Computed values

cupric oxide (CuO) (P4₂/mmc) (+2.4% uniaxial strain along [001]) was studied in GGA-PBEsol, where its atomic volume equals 10.7 Å^3/atom. Experiment gives unstrained CuO (C2/c) a volume of 9.85 Å³/atom (diffraction). Ba₃Ga₃Ge₂SbO₁₄ (P321) was studied in HSE06 hybrid DFT, where its atomic volume equals 14.6 Å^3/atom. SrCa₄CdTe₆ (C2/m) was studied in HSE06 hybrid DFT, where its atomic volume equals 32.6 Å^3/atom. Within GAM, GeRu2O6 (P-31m) is found to have an atomic volume of 10.3 Å^3/atom. CdGaSbSe (R3m) (-3% biaxial strain in the (0001) plane) was studied in GGA-PBEsol, where its atomic volume equals 27.1 Å^3/atom. Mg3CdTe4 (P-43m) was studied in OFR2, where its atomic volume equals 33.2 Å^3/atom. Within HSE06 hybrid DFT, B2 PdLi is found to have an atomic volume of 13.2 Å^3/atom. Measurements on PdLi (Pm-3m) find a volume of 13.31 Å³/atom (diffraction). AgAlSe2 (R-3m) was studied in PBEsol+D3, where its atomic volume equals 22.6 Å^3/atom. Experiment gives AgAlSe2 (I-42d) a volume of 23.83 Å³/atom (diffraction).